Relaxed structures from a DFT study of B on O's site in ZrSiO4 (I41/amd)

They can include metastable forms and reference structures, such as a clean host or a free molecule. Learned potentials proposed many of the starting structures, and made any amorphous part.

A periodic cell (BO63Si16Zr16, charge +5), relaxed in r2SCAN with forces of up to 0.23 eV/Å left:
96
Lattice="6.6226 -6.6226 5.988 6.6226 6.6226 5.988 -6.6226 -6.6226 5.988" pbc="T T T"
O -1.157 -1.605 2.621
O 1.252 -1.652 2.68
Zr 3.332 1.612 3.74
Si 0.021 -1.665 3.761
O 3.382 -2.879 4.182
O 3.312 -0.447 4.174
O 0.032 -2.917 4.787
O 0.026 -0.497 4.885
Zr 0.031 -4.963 5.27
Si 3.329 -1.651 5.262
O 2.285 -4.959 5.606
O 4.55 1.706 5.64
O -4.537 -5.066 5.703
O -2.062 -4.964 5.658
O 2.101 1.681 5.673
O 4.805 -5.476 5.958
O 2.118 -1.674 6.35
O 4.565 -1.639 6.305
Si -3.267 -4.999 6.742
Zr 6.64 -1.534 6.717
Si 3.341 1.682 6.728
Si 3.358 -5.037 6.812
Zr 0.041 -1.664 6.77
Zr 6.765 4.746 6.859
O 0.079 -3.73 7.14
O 6.634 0.475 7.108
O 0.062 -6.147 7.177
O 6.671 -3.728 7.218
O 6.654 2.843 7.212
O -3.213 -6.213 7.808
O -3.329 -3.767 7.794
O 3.477 -3.765 7.781
O 3.323 0.471 7.814
O 3.421 2.93 7.775
O 3.18 -6.237 7.863
Zr -3.265 -8.246 8.244
Si 0.041 -4.916 8.247
Zr 3.341 -1.636 8.234
Zr 3.296 -8.28 8.34
Si 6.634 1.589 8.261
O 5.448 -1.488 8.586
O 7.936 -1.433 8.637
O 1.226 -8.266 8.687
O -1.202 -8.22 8.677
Si 6.65 -4.287 8.728
O -1.216 -1.693 8.676
O 1.232 -1.536 8.753
O 7.898 -5.15 9.254
O 5.398 -5.137 9.268
O -1.191 -4.906 9.299
O 1.248 -4.888 9.325
O 5.443 1.595 9.34
O 7.853 1.567 9.326
Si 6.671 -1.58 9.635
Zr 9.888 1.767 9.618
Si 0.01 -8.183 9.739
Si -0.02 -1.64 9.75
Zr 3.378 1.628 9.706
Zr 3.336 -4.975 9.765
O 6.669 -3.17 10.082
O 3.357 -2.868 10.135
O 9.878 -2.836 10.097
O 3.329 -9.526 10.159
O 3.352 -7.083 10.177
O 3.366 -0.426 10.16
O 10.331 -0.343 10.395
O -0.004 -9.395 10.826
O 0.029 -6.989 10.802
O 0.033 -2.793 10.88
O 6.668 -0.598 10.9
Zr 0.17 -11.324 11.169
Si 3.349 -8.308 11.233
Zr 0.022 -4.947 11.192
Si 3.356 -1.656 11.216
Si 9.856 -1.744 11.237
Zr 6.643 -5.126 11.309
B 11.484 -0.182 11.336
O 2.105 -4.975 11.657
O 4.56 -4.968 11.666
O 11.225 -1.396 12.201
O 2.117 -8.309 12.286
O 4.569 -8.316 12.303
O 4.567 -1.716 12.303
O 8.708 -1.734 12.321
O 2.101 -1.578 12.281
Si 3.326 -4.98 12.719
Zr 6.607 -1.586 12.833
O 6.621 -3.708 13.081
O 6.604 -6.166 13.219
O 3.364 -6.178 13.835
O 3.26 -3.73 13.777
Zr 3.357 -8.329 14.115
Si 6.611 -4.887 14.223
O 7.851 -4.863 15.298
O 5.419 -4.832 15.355
O 6.274 -6.959 16.858

A periodic cell (BO167Si42Zr42, charge +5), relaxed in r2SCAN:
252
Lattice="-13.2452 0 5.988 -6.6226 -13.2452 0 3.3113 3.3113 14.9701" pbc="T T T"
O -4.537 -8.283 0.292
Si -3.294 -4.954 0.739
O -6.624 -10.339 1.216
O -3.3 -6.166 1.815
O -3.244 -3.693 1.774
O -10.069 -12.868 1.883
Si -6.62 -4.91 2.246
Zr -3.398 -1.675 2.367
O -7.846 -8.092 2.575
O -5.396 -8.092 2.58
O -1.196 -1.65 2.603
Si -6.629 -10.889 2.728
O -5.438 -1.663 2.697
O -7.874 -11.762 3.255
O -12.01 -11.564 3.33
O -7.831 -4.983 3.325
O -5.4 -4.96 3.317
Si -6.623 -8.187 3.622
Zr -9.935 -4.978 3.743
Zr -9.939 -11.604 3.78
Zr -3.308 -5.009 3.755
Si -6.667 -1.658 3.76
O -6.631 -9.779 4.074
O -9.881 -9.507 4.125
O -9.931 -7.07 4.159
O -3.331 -7.077 4.169
O -9.966 -2.875 4.183
O -3.317 -2.893 4.179
O -3.305 -0.469 4.205
O -13.245 -9.529 4.809
O -13.245 -7.1 4.786
O -6.656 -2.887 4.817
O -0.016 -0.513 4.842
O -6.643 -0.441 4.828
O -6.626 -7.21 4.883
Si -9.909 -8.299 5.222
Zr -13.24 -5.073 5.192
Zr -6.631 -4.959 5.238
Si -9.944 -1.652 5.247
Zr -6.617 -11.771 5.287
Zr -13.246 -11.605 5.254
Si -3.311 -1.689 5.28
O -15.374 -11.583 5.645
O -17.844 -11.683 5.736
O -11.145 -11.596 5.664
O -8.704 -11.604 5.663
O -11.169 -4.979 5.662
O -8.719 -4.98 5.659
O -4.547 -4.992 5.663
O -2.105 -4.987 5.66
O -15.336 -8.304 6.304
O -11.133 -8.308 6.294
O -8.675 -8.339 6.287
O -4.588 -8.337 6.302
O -8.744 -1.677 6.333
O -4.539 -1.681 6.328
O -2.085 -1.689 6.332
O -11.213 -1.593 6.287
Si -9.93 -11.601 6.741
Zr -13.238 -8.34 6.721
Si -9.941 -4.978 6.733
Si -3.323 -4.984 6.736
Zr -6.622 -1.656 6.744
Si -16.556 -11.614 6.756
Zr -6.634 -8.212 6.842
Zr -13.147 -1.962 6.847
O -6.632 -10.367 7.05
O -13.253 -6.266 7.134
O -6.627 -3.744 7.144
O -13.251 -10.4 7.157
O -6.638 -6.171 7.182
O -13.244 -3.872 7.182
O -6.637 0.424 7.163
O -0.003 0.416 7.166
O -16.6 -10.379 7.802
O -9.934 -10.38 7.809
O -9.917 -6.202 7.799
O -3.336 -6.206 7.806
O -3.316 -3.764 7.811
O -9.978 -3.747 7.795
O -9.888 0.409 7.813
O -3.304 0.426 7.808
Si -13.252 -11.609 8.243
Si -6.632 -11.557 8.178
Zr -16.536 -8.275 8.213
Zr -9.96 -8.29 8.225
Zr -3.31 -8.282 8.238
Si -6.631 -4.935 8.24
Zr -3.308 -1.663 8.246
Si -13.249 -5.117 8.261
Zr -9.878 -1.665 8.265
O -12.034 -8.307 8.648
O -14.472 -8.31 8.653
O -7.854 -8.307 8.676
O -5.419 -8.287 8.686
O -12.036 -1.689 8.65
O -7.827 -1.659 8.666
O -1.211 -1.694 8.655
O -5.395 -1.641 8.663
O -18.63 -11.758 9.245
O -14.469 -11.591 9.314
O -12.028 -11.601 9.308
O -14.475 -5.038 9.304
O -12.025 -5.045 9.305
O -5.413 -4.95 9.309
O -7.852 -4.931 9.304
O -1.216 1.687 9.271
O 1.204 1.697 9.264
Zr -16.544 -11.609 9.733
Zr -9.961 -11.581 9.713
Si -13.253 -8.31 9.725
Si -6.641 -8.296 9.749
Zr -9.938 -4.982 9.73
Zr -3.312 -4.952 9.712
Si -13.263 -1.702 9.733
Si 0.008 -1.695 9.719
Si -6.605 -1.632 9.738
O -16.625 -9.508 10.13
O -9.953 -9.5 10.149
O -9.948 -7.066 10.151
O -3.339 -7.045 10.171
O -9.93 -2.887 10.152
O -3.313 -2.856 10.157
O -9.937 -0.455 10.157
O -3.276 -0.407 10.159
O -13.249 -9.518 10.808
O -13.258 -7.09 10.799
O -6.668 -7.044 10.787
O -13.276 -2.933 10.773
O -6.615 -2.851 10.807
O 0.005 -0.453 10.772
O -6.623 -0.419 10.812
O -6.626 -9.493 10.861
Zr -0.009 1.586 11.102
Si -16.598 -8.305 11.225
Si -9.982 -8.282 11.217
Si -3.358 -8.253 11.243
Zr -13.247 -5.017 11.236
Zr -6.63 -4.902 11.203
Si -9.935 -1.672 11.235
Si -3.305 -1.629 11.225
Zr -6.626 1.655 11.243
O -15.352 -11.579 11.65
O -11.152 -4.975 11.649
O -4.541 -4.917 11.639
O -2.086 -4.928 11.637
O -4.503 1.678 11.648
O -17.794 -11.602 11.654
O -8.704 -4.983 11.652
O 2.041 1.624 11.653
O -2.018 1.743 11.7
O -15.379 -8.302 12.3
O -11.171 -8.283 12.316
O -8.742 -8.285 12.29
O -11.163 -1.677 12.296
O -8.717 -1.659 12.306
O -4.524 -1.614 12.3
O -2.079 -1.627 12.295
O -4.554 -8.19 12.38
Zr -6.726 -8.158 12.617
Zr -13.273 -8.299 12.714
Si -9.93 -4.969 12.718
Si -3.311 -4.845 12.675
Zr -0.005 -1.71 12.718
Zr -6.623 -1.633 12.732
Si -9.942 1.656 12.727
Si -3.291 1.705 12.718
Zr -13.241 -1.734 12.751
O -13.254 -6.22 13.146
O -13.243 -3.789 13.143
O -6.638 -3.738 13.132
O -0.027 0.461 13.108
O -13.267 -10.37 13.164
O -6.562 -6.188 13.157
O -6.64 0.447 13.162
O -6.24 -10.279 13.398
O -16.567 -10.374 13.813
O -9.904 -10.335 13.812
O -9.913 -6.194 13.79
O -3.312 -6.07 13.776
O -9.93 -3.756 13.797
O -3.3 -3.662 13.774
O -9.945 0.44 13.803
O -3.293 0.491 13.797
O 2.941 2.941 13.852
Zr -9.962 -8.257 14.238
Zr -3.183 -7.994 14.157
Si -13.246 -5.005 14.221
Si -6.616 -4.942 14.211
Zr -9.923 -1.66 14.213
Zr -3.314 -1.57 14.207
Si -0.09 1.562 14.232
Si -6.65 1.66 14.237
B -5.076 -10.129 14.325
O -7.658 -8.277 14.586
O -12.017 -1.686 14.641
O -7.842 -1.643 14.647
O -5.401 -1.627 14.649
O -1.203 -1.622 14.636
O -14.48 -8.295 14.653
O -12.024 -8.293 14.655
O -5.134 -8.81 14.955
O 1.283 1.899 15.185
O -14.464 -4.993 15.292
O -12.023 -4.995 15.288
O -7.828 -4.98 15.287
O -5.381 -4.943 15.255
O -1.221 1.632 15.325
O -7.861 1.659 15.331
O -5.424 1.67 15.303
Si -13.254 -8.294 15.716
Zr -9.933 -4.957 15.705
Zr -3.302 -4.794 15.676
Si -6.624 -1.639 15.72
Zr -9.937 1.665 15.703
Zr -3.372 1.688 15.723
Si -6.589 -8.366 15.79
O -9.885 -9.483 16.142
O -9.892 -7.064 16.125
O -9.928 -2.87 16.137
O -3.3 -2.778 16.097
O -16.616 -9.493 16.19
O -9.931 -0.41 16.156
O -3.315 -0.372 16.158
O -6.467 -7.087 16.741
O -13.258 -9.503 16.804
O -13.248 -7.079 16.793
O -13.236 -2.893 16.799
O -6.633 -2.866 16.787
O -6.63 -0.428 16.808
Si -9.904 -8.266 17.218
Zr -13.238 -4.99 17.2
Zr -6.632 -4.947 17.185
Si -9.934 -1.65 17.203
Zr -6.644 1.652 17.241
O -11.15 -5.005 17.624
O -8.705 -4.998 17.625
O -4.562 1.68 17.647
O -8.751 1.763 17.737
O -11.138 -8.285 18.275
O -15.368 -8.25 18.318
O -11.154 -1.652 18.282
O -8.725 -1.658 18.293
Zr -13.193 -8.293 18.682
Si -9.929 -5.014 18.69
Si -10.006 1.628 18.717
O -13.277 -6.22 19.135
O -13.223 -3.768 19.13
O -6.625 2.884 19.154
O -9.956 0.458 19.832
Si -13.238 -4.991 20.198
O -12.01 -1.638 20.616

A periodic cell (BO63Si16Zr16, charge +5), relaxed in HSE06 with forces of up to 0.17 eV/Å left:
96
Lattice="6.6226 -6.6226 5.988 6.6226 6.6226 5.988 -6.6226 -6.6226 5.988" pbc="T T T"
O -1.212 -1.795 2.604
O 1.209 -1.759 2.657
Si -0.025 -1.737 3.739
Zr 3.328 1.641 3.734
O 3.312 -0.473 4.143
O 3.409 -2.924 4.184
O -0.028 -0.459 4.746
O -0.015 -2.914 4.881
Zr -0.026 -5.041 5.117
Si 3.329 -1.68 5.235
O -2.076 -4.91 5.641
O 2.08 -4.895 5.627
O 2.107 1.676 5.611
O -4.536 -5.035 5.669
O 4.547 1.639 5.658
O 4.595 -5.229 5.757
O 2.092 -1.675 6.292
O 4.535 -1.699 6.328
B 4.859 -6.439 6.625
Zr 0.009 -1.497 6.645
Si -3.282 -4.964 6.736
Si 3.226 -4.88 6.713
Si 3.314 1.654 6.704
Zr 6.63 -1.667 6.77
Zr 6.775 4.701 6.799
O 6.259 -6.28 7.086
O 0.029 -6.011 7.051
O 6.642 -3.825 7.075
O 6.64 0.375 7.145
O 6.606 2.773 7.126
O 3.711 -6.275 7.553
O -3.275 -6.19 7.799
O -3.279 -3.758 7.823
O 3.296 0.453 7.797
O 3.368 2.877 7.79
O 3.245 -3.792 7.855
O 0.033 -3.454 7.871
Zr -3.259 -8.246 8.25
Si 6.583 -4.974 8.21
Zr 3.316 -1.612 8.219
Si 6.619 1.562 8.216
Zr 3.255 -8.389 8.334
Si 0.037 -5.036 8.323
O -1.19 -8.209 8.607
O 1.215 -8.189 8.618
O 7.854 -1.729 8.625
O 5.422 -1.706 8.65
O -1.233 -1.496 8.667
O 1.261 -1.483 8.684
O 7.833 -5.075 9.207
Si 0.016 -2.34 9.217
O 1.296 -5.182 9.326
O 5.394 -4.923 9.29
O 5.41 1.593 9.281
O 7.832 1.644 9.271
O -1.184 -5.128 9.374
Zr 9.908 1.659 9.612
Si -0.001 -8.201 9.688
Si 6.65 -1.702 9.707
Zr 3.343 1.622 9.709
Zr 3.34 -4.907 9.833
O 3.344 -7.07 10.099
O 3.384 -0.412 10.141
O 9.804 -0.386 10.081
O 3.244 -9.507 10.16
O 3.283 -2.847 10.154
O 10.084 -2.847 10.169
O 0.018 -9.45 10.742
O 0.037 -2.884 10.732
O 0 -7.092 10.847
O 6.682 -2.885 10.818
O 6.671 -0.478 10.785
Zr 0.128 -11.347 11.096
Si 9.976 -1.577 11.142
Si 3.311 -8.26 11.222
Zr 0.002 -5.08 11.231
Zr 6.651 -4.951 11.185
Si 3.335 -1.622 11.213
O 4.55 -4.927 11.635
O 2.107 -4.931 11.652
O 11.423 -1.146 11.999
O 2.096 -8.268 12.291
O 4.541 -8.271 12.278
O 4.539 -1.652 12.301
O 8.904 -1.659 12.348
O 2.067 -1.563 12.257
Si 3.334 -4.934 12.709
Zr 6.638 -1.66 12.681
O 6.636 -6.12 13.066
O 6.64 -3.704 13.163
O 3.337 -6.152 13.77
O 3.315 -3.721 13.789
Zr 3.327 -8.271 14.178
Si 6.63 -4.952 14.193
O 5.46 -5.006 15.339
O 7.857 -4.962 15.28

A periodic cell (BO63Si16Zr16, charge +4, net moment 1 μB), relaxed in HSE06 with forces of up to 0.21 eV/Å left:
96
Lattice="6.6226 -6.6226 5.988 6.6226 6.6226 5.988 -6.6226 -6.6226 5.988" pbc="T T T"
O 1.143 -1.62 2.583
Zr 3.337 1.662 3.699
Si 0.068 -1.585 3.779
O 3.295 -0.454 4.144
O 3.306 -2.892 4.162
O -0.023 -2.855 4.746
O 0.085 -0.403 4.863
Zr 0.034 -4.967 5.23
Si 3.332 -1.671 5.228
O -4.533 -4.974 5.648
O -2.086 -4.935 5.639
O 2.118 1.645 5.646
O 4.546 1.617 5.62
O 2.172 -5.072 5.734
O 4.631 -5.018 5.682
O 2.13 -1.685 6.327
O 4.564 -1.67 6.29
Si -3.303 -4.943 6.719
Zr 6.662 -1.614 6.712
Si 3.341 1.569 6.691
Zr 6.671 4.847 6.651
Si 3.425 -5.004 6.75
Zr 0.047 -1.644 6.767
O -0.003 -6.173 7.129
O 6.609 -3.854 7.117
O 0.044 -3.736 7.128
O 6.65 0.456 7.134
O 6.575 2.887 7.18
O -3.329 -6.155 7.807
O -3.321 -3.719 7.777
O 3.344 0.399 7.793
O 3.36 2.787 7.775
O 3.621 -6.314 7.853
O 3.357 -3.828 7.868
Zr 3.141 -8.52 8.074
Zr -3.295 -8.264 8.249
Si -0.005 -4.952 8.198
Si 6.714 -5.025 8.187
Zr 3.35 -1.631 8.188
Si 6.649 1.642 8.245
O -1.213 -8.266 8.629
O 1.219 -8.212 8.626
O 5.435 -1.668 8.603
O 7.862 -1.672 8.59
O 5.363 -7.837 8.699
O -1.178 -1.613 8.659
O 1.255 -1.607 8.673
B 4.612 -6.615 8.955
O 5.351 -5.386 9.165
O 1.22 -4.992 9.29
O -1.205 -4.94 9.286
O 7.802 -4.938 9.34
O 5.429 1.644 9.309
O 7.867 1.656 9.321
Si -0.01 -8.234 9.704
Si 6.649 -1.668 9.685
Si 0.031 -1.603 9.739
Zr 3.364 1.641 9.741
Zr 9.954 1.644 9.725
Zr 3.147 -4.709 9.853
O 3.347 -9.406 10.063
O 3.646 -6.925 10.068
O 9.963 -2.888 10.105
O 3.343 -0.38 10.136
O 9.974 -0.449 10.129
O 3.323 -2.768 10.16
O 6.571 -2.907 10.739
O 0.045 -9.445 10.785
O -0.003 -7.027 10.781
O 0.055 -2.862 10.79
O 6.648 -0.458 10.778
O 0.014 -0.421 10.894
Zr 0.043 -11.494 11.097
Si 3.422 -8.229 11.179
Zr -0.04 -4.985 11.213
Si 9.968 -1.682 11.175
Si 3.32 -1.546 11.241
Zr 6.684 -4.943 11.309
O 4.523 -4.87 11.609
O 2.085 -4.901 11.672
O 2.156 -8.14 12.177
O 8.717 -1.712 12.241
O 4.596 -8.265 12.28
O 11.157 -1.732 12.302
O 2.092 -1.599 12.291
O 4.523 -1.602 12.31
Si 3.341 -4.923 12.737
Zr 6.575 -1.62 12.662
O 6.64 -6.144 13.144
O 6.673 -3.71 13.126
O 3.361 -6.151 13.79
O 3.314 -3.713 13.806
Zr 3.351 -8.257 14.19
Si 6.652 -4.924 14.204
O 5.442 -4.913 15.284
O 7.879 -4.916 15.267

A periodic cell (BO63Si16Zr16, charge +3), relaxed in HSE06 with forces of up to 0.14 eV/Å left:
96
Lattice="6.6226 -6.6226 5.988 6.6226 6.6226 5.988 -6.6226 -6.6226 5.988" pbc="T T T"
O 1.152 -1.616 2.592
Zr 3.34 1.663 3.721
Si 0.058 -1.565 3.773
O 3.275 -2.875 4.146
O 3.297 -0.443 4.163
O -0.071 -2.841 4.731
O 0.109 -0.399 4.868
Zr 0.017 -4.965 5.233
Si 3.309 -1.668 5.235
O -2.093 -4.963 5.643
O 4.609 -4.884 5.599
O 4.549 1.648 5.648
O 2.157 -5.054 5.721
O -4.546 -5.015 5.674
O 2.121 1.669 5.66
O 2.103 -1.697 6.329
O 4.538 -1.691 6.301
Si -3.303 -4.964 6.73
Si 3.432 -4.933 6.692
Zr 6.642 -1.635 6.736
Si 3.341 1.626 6.725
Zr 6.677 4.862 6.657
Zr 0.004 -1.641 6.756
O -0.008 -6.17 7.134
O 6.656 -3.844 7.097
O 0.025 -3.736 7.127
O 6.647 0.451 7.145
O 6.592 2.888 7.187
O 3.837 -6.263 7.702
O -3.314 -6.175 7.816
O -3.296 -3.743 7.797
O 3.336 0.421 7.803
O 3.349 2.84 7.819
O 3.335 -3.835 7.866
Zr 3.186 -8.408 8.22
Zr -3.295 -8.268 8.243
Si 0.004 -4.951 8.205
Si 6.71 -5.033 8.159
Zr 3.324 -1.657 8.21
Si 6.644 1.642 8.247
B 5.189 -6.397 8.261
O -1.223 -8.257 8.638
O 1.195 -8.233 8.622
O 5.422 -1.684 8.62
O 7.849 -1.66 8.633
O 5.373 -7.788 8.7
O -1.193 -1.623 8.658
O 1.235 -1.608 8.669
O 5.359 -5.266 9.217
O 1.238 -5.006 9.275
O 7.83 -4.971 9.3
O -1.193 -4.94 9.301
O 5.424 1.633 9.311
O 7.854 1.66 9.329
Si -0.018 -8.229 9.712
Si 6.632 -1.669 9.707
Si 0.018 -1.61 9.739
Zr 3.356 1.623 9.74
Zr 9.95 1.647 9.712
Zr 3.213 -4.893 9.84
O 3.335 -9.473 10.12
O 3.239 -7.035 10.105
O 9.942 -2.877 10.141
O 3.34 -0.436 10.131
O 3.323 -2.857 10.16
O 9.996 -0.44 10.167
O 0.031 -9.451 10.775
O -0.007 -7.035 10.801
O 0.052 -2.862 10.792
O 6.592 -2.907 10.76
O 6.631 -0.456 10.794
O 0.003 -0.419 10.884
Zr 0.037 -11.491 11.09
Si 3.312 -8.244 11.207
Zr -0.022 -4.984 11.216
Si 9.976 -1.672 11.226
Si 3.329 -1.628 11.224
Zr 6.687 -4.952 11.288
O 4.53 -4.95 11.63
O 2.089 -4.92 11.671
O 2.1 -8.274 12.287
O 4.54 -8.225 12.275
O 11.189 -1.756 12.325
O 2.101 -1.626 12.287
O 4.53 -1.643 12.306
O 8.748 -1.645 12.311
Si 3.332 -4.951 12.738
Zr 6.598 -1.626 12.681
O 6.652 -6.155 13.139
O 6.667 -3.721 13.121
O 3.322 -6.169 13.806
O 3.32 -3.732 13.801
Zr 3.325 -8.276 14.214
Si 6.655 -4.934 14.193
O 5.44 -4.928 15.26
O 7.87 -4.927 15.272

A periodic cell (BO63Si16Zr16, charge +2, net moment 1 μB), relaxed in HSE06 with forces of up to 0.13 eV/Å left:
96
Lattice="6.6226 -6.6226 5.988 6.6226 6.6226 5.988 -6.6226 -6.6226 5.988" pbc="T T T"
O 1.201 -1.637 2.591
O -1.194 -1.288 2.606
Si 0.073 -1.579 3.735
Zr 3.307 1.62 3.705
O 3.29 -2.911 4.143
O 3.323 -0.481 4.151
O -0.052 -2.85 4.714
O 0.037 -0.403 4.822
Zr 0.017 -4.977 5.226
Si 3.322 -1.702 5.225
O -4.533 -5.06 5.649
O -2.09 -4.98 5.635
O 4.608 -4.91 5.566
O 2.121 1.633 5.638
O 4.55 1.608 5.631
O 2.17 -5.102 5.715
O 2.105 -1.712 6.302
O 4.542 -1.738 6.303
Zr 6.686 4.791 6.614
Si -3.305 -5.001 6.718
Si 3.454 -4.976 6.682
Zr 0.005 -1.652 6.72
Zr 6.644 -1.712 6.736
Si 3.337 1.589 6.705
O -0.002 -6.186 7.122
O 6.633 -3.954 7.093
O 0.039 -3.756 7.116
O 6.642 0.375 7.149
O 6.604 2.804 7.157
O 3.958 -6.295 7.659
B 5.399 -6.629 7.841
O -3.289 -6.212 7.801
O 3.329 -3.87 7.84
O -3.31 -3.781 7.785
O 3.341 0.382 7.786
O 3.331 2.801 7.806
Zr 3.223 -8.436 8.204
Zr -3.288 -8.304 8.229
Si 0.03 -4.972 8.204
Zr 3.325 -1.7 8.207
Si 6.64 1.582 8.234
Si 6.494 -4.991 8.334
O -1.207 -8.299 8.634
O 1.22 -8.263 8.63
O -1.195 -1.665 8.633
O 5.428 -1.736 8.639
O 7.849 -1.695 8.617
O 1.237 -1.635 8.632
O 1.27 -5.052 9.257
O -1.183 -4.973 9.288
O 7.808 -5.046 9.285
O 5.418 1.614 9.296
O 7.848 1.625 9.326
O 5.385 -4.662 9.492
Si -0.002 -8.28 9.708
Si 0.023 -1.653 9.704
Si 6.649 -1.668 9.714
Zr 3.351 1.591 9.722
Zr 9.948 1.61 9.712
Zr 3.317 -4.925 9.848
O 3.35 -9.508 10.106
O 3.302 -7.075 10.08
O 9.905 -2.916 10.117
O 3.359 -0.464 10.119
O 3.27 -2.875 10.152
O 10.003 -0.487 10.16
O 0.063 -2.913 10.742
O 0.041 -9.507 10.77
O -0.006 -7.092 10.803
O 6.723 -2.837 10.838
O 0.014 -0.46 10.835
O 6.624 -0.433 10.773
Zr 0.042 -11.558 11.093
Si 3.323 -8.278 11.189
Zr -0.009 -5.035 11.192
Si 3.336 -1.654 11.214
Si 9.963 -1.721 11.212
Zr 6.648 -4.924 11.261
O 2.087 -4.979 11.659
O 4.518 -5.002 11.706
O 2.102 -8.313 12.261
O 4.536 -8.267 12.272
O 11.17 -1.873 12.29
O 4.547 -1.689 12.286
O 2.119 -1.639 12.283
O 8.76 -1.629 12.322
Zr 6.621 -1.639 12.685
Si 3.292 -4.997 12.758
O 6.653 -6.188 13.124
O 6.665 -3.74 13.131
O 3.281 -6.216 13.823
O 3.286 -3.771 13.81
Zr 3.326 -8.319 14.203
Si 6.651 -4.971 14.181
O 5.433 -4.975 15.244
O 7.869 -4.968 15.261

A periodic cell (BO63Si16Zr16, charge +1), relaxed in HSE06:
96
Lattice="6.6226 -6.6226 5.988 6.6226 6.6226 5.988 -6.6226 -6.6226 5.988" pbc="T T T"
B 1.091 0.05 1.752
O -1.228 -1.582 2.649
O 1.162 -1.271 2.605
Si -0.061 -1.527 3.751
Zr 3.298 1.737 3.886
O 3.265 -2.837 4.149
O 3.315 -0.406 4.124
O 0.056 -2.799 4.748
O -0.016 -0.357 4.855
Si 3.306 -1.611 5.23
Zr -0.005 -4.933 5.257
O -4.569 -4.831 5.588
O 4.543 -5.016 5.692
O 2.102 -4.938 5.674
O 4.544 1.674 5.702
O -2.148 -5.06 5.753
O 2.117 1.652 5.768
O 2.098 -1.6 6.316
O 4.525 -1.65 6.306
Zr 6.603 4.879 6.633
Si -3.438 -4.95 6.725
Zr 0.004 -1.612 6.736
Si 3.316 -4.959 6.758
Zr 6.612 -1.699 6.769
Si 3.349 1.662 6.807
O -0.023 -3.721 7.148
O 0.021 -6.148 7.161
O 6.637 -3.904 7.157
O 6.619 0.401 7.192
O 6.659 2.831 7.188
O -3.972 -6.248 7.664
O 3.297 -6.166 7.845
O 3.321 -3.737 7.82
O -3.313 -3.826 7.874
O 3.364 0.444 7.873
O 3.35 2.889 7.858
Zr -3.262 -8.364 8.222
Si -0.017 -4.935 8.243
Zr 3.309 -1.655 8.248
Zr 3.304 -8.261 8.261
Si 6.625 1.622 8.265
Si 6.792 -4.96 8.407
O -1.229 -1.625 8.639
O 1.21 -1.646 8.649
O 1.207 -8.272 8.678
O -1.228 -8.232 8.675
O 5.409 -1.656 8.657
O 7.831 -1.699 8.689
O -1.263 -5.017 9.286
O 1.197 -4.936 9.324
O 7.843 1.651 9.338
O 5.453 -4.973 9.353
O 5.415 1.665 9.361
O 7.873 -4.547 9.575
Zr 3.339 -4.961 9.738
Si -0.016 -1.648 9.711
Si -0.004 -8.268 9.755
Si 6.606 -1.627 9.758
Zr 9.919 1.64 9.76
Zr 3.312 1.657 9.752
O 3.377 -2.874 10.143
O 3.343 -9.487 10.163
O 3.295 -7.056 10.18
O 10.001 -2.832 10.192
O 3.251 -0.447 10.196
O 9.899 -0.423 10.154
O -0.035 -9.493 10.821
O 0.01 -7.067 10.842
O -0.041 -2.894 10.754
O -0.018 -0.436 10.804
O 6.634 -0.386 10.809
O 6.512 -2.781 10.899
Zr -0.004 -11.589 11.185
Si 3.305 -8.281 11.245
Zr 0.02 -4.994 11.239
Si 3.311 -1.685 11.244
Zr 6.611 -4.876 11.31
Si 9.925 -1.612 11.254
O 2.089 -4.974 11.657
O 4.514 -4.947 11.676
O 2.091 -8.322 12.331
O 4.524 -8.288 12.315
O 2.117 -1.892 12.312
O 8.705 -1.649 12.32
O 11.132 -1.586 12.324
O 4.505 -1.568 12.36
Si 3.295 -4.986 12.738
Zr 6.628 -1.601 12.741
O 6.603 -6.156 13.17
O 6.593 -3.709 13.187
O 3.291 -6.2 13.812
O 3.31 -3.778 13.84
Zr 3.306 -8.286 14.231
Si 6.606 -4.943 14.238
O 7.834 -4.954 15.288
O 5.391 -4.949 15.314
